First-principles data

According to HSE06 hybrid DFT, CaSnBr4 (space group No. 12) has a theoretical Eg (direct) of 3.38 eV.

At the r2SCAN meta-GGA level, LaIrC (space group No. 131) shows a mass per unit volume of 9.94 g/cm3, a decomposition energy (negative if stable) of -8 meV atom⁻¹, a cohesive energy (E_coh) of 6.79 eV per atom and a N(EF) of 0.35 per eV per atom.

According to r2SCAN meta-GGA, Ce3Ta2N6 (space group No. 139) has an E_form of -1.62 eV per atom.

At the HSE06 hybrid DFT level, RuSi4P4 (space group Cc) shows a theoretical Eg (direct) of 1.92 eV.

According to r2SCAN meta-GGA, Na2WTcO6 (space group No. 14) has a cell volume per atom of 11.2 Å^3/atom.

At the HSEsol level, KLiMgTe2 (space group No. 119) shows a cell volume per atom of 30.2 Å^3/atom.

According to PBEsol+DMFT at 600 K with a fixed double counting, paramagnetic, VSeS (space group No. 156) (double counting: fixed, kelvin: 600) has a band gap of the paramagnetic state from DMFT of 0.0 eV, a DMFT mass enhancement of 1.6, a γ_DMFT per f.u. of 14.3 mJ/(mol K²), a largest long-lived local moment of the paramagnet along a single axis from dynamical mean-field theory of 0.6 Bohr magnetons and a maximum root-mean-square z component of the instantaneous local moment in DMFT of 1.91 Bohr magnetons.

Measurements on BaTa2V2O11 (R-3m) find a band gap of 2.36 eV (powder, UV-vis diffuse reflectance). According to HSE06 hybrid DFT, BaTa2V2O11 (space group No. 166) has a theoretical VBM–CBM gap of 4.11 eV.

At the r2SCAN meta-GGA level, AlF3 (space group No. 182) shows a net magnetization of 0.00 μ_B/atom.

At the r2SCAN meta-GGA level, Sr5CdPb3 (space group P63/mcm) shows a cell volume per atom of 36.0 Å^3/atom.

When La6OsI10 (P-1) is measured, the volume is 41.38 Å³/atom (293 K, diffraction). At the r2SCAN+rVV10 level, La6OsI10 (space group No. 2) shows a cell volume per atom of 41.5 Å^3/atom.

According to HSE06 hybrid DFT, Li3Al2(PO4)3 (space group No. 5) has a theoretical VBM–CBM gap of 7.18 eV.

According to r2SCAN meta-GGA, Co2NiP (space group No. 82) has a mass per unit volume of 8.00 g/cm3, a decomposition energy (negative if stable) of 78 meV atom⁻¹, a cohesive energy (E_coh) of 4.68 eV per atom and a N(EF) of 0.43 per eV per atom.

According to DFT (PBE), La2NiZn3 (space group Cm) has a cell volume per atom of 21.3 Å^3/atom.

According to r2SCAN meta-GGA, MnPdSi (space group No. 62) has a mass per unit volume of 7.41 g/cm3, a decomposition energy (negative if stable) of 10 meV atom⁻¹, a cohesive energy (E_coh) of 4.52 eV per atom and a N(EF) of 0.33 per eV per atom.

According to r2SCAN meta-GGA, ThIrGe (space group Amm2) has a net magnetization of 0.00 μ_B/atom.